Cs3La2US6 [C2/m] by r2SCAN+rVV10 => atomic volume 31.7 Å^3/atom
F8 N4 P4 [P2_1/c] by r2SCAN+rVV10 => atomic volume 13.4 Å^3/atom [experimental value: volume = 15.58 Å³/atom (diffraction)]
Ga2 Sb1 Y1 [P4/mmm] by r2SCAN meta-GGA => atomic volume 22.0 Å^3/atom
Y3Ni4Sn2 [C2/m] by r2SCAN meta-GGA => atomic volume 19.4 Å^3/atom
Mn1 Rh5 Se8 [F-43m] by r2SCAN meta-GGA => atomic volume 20.2 Å^3/atom
Br5 Fe1 Na1 Tl1 [C2/c] by r2SCAN+U+rVV10 => atomic volume 33.0 Å^3/atom
Pa1 Rb2 S6 U2 [C2/m] by r2SCAN+rVV10 => atomic volume 30.5 Å^3/atom
Au2 La4 Pt1 Rh1 [P2/m] by r2SCAN meta-GGA => atomic volume 28.2 Å^3/atom
Au1 F6 Pt1 [C2/c] by r2SCAN meta-GGA => atomic volume 15.1 Å^3/atom
Ba1 In2 La1 [P4/mmm] by r2SCAN meta-GGA => atomic volume 34.7 Å^3/atom
Al7 Zn3 [C2/m] by r2SCAN meta-GGA => atomic volume 15.6 Å^3/atom
YScMg14 [P4/mmm] by r2SCAN meta-GGA => atomic volume 23.2 Å^3/atom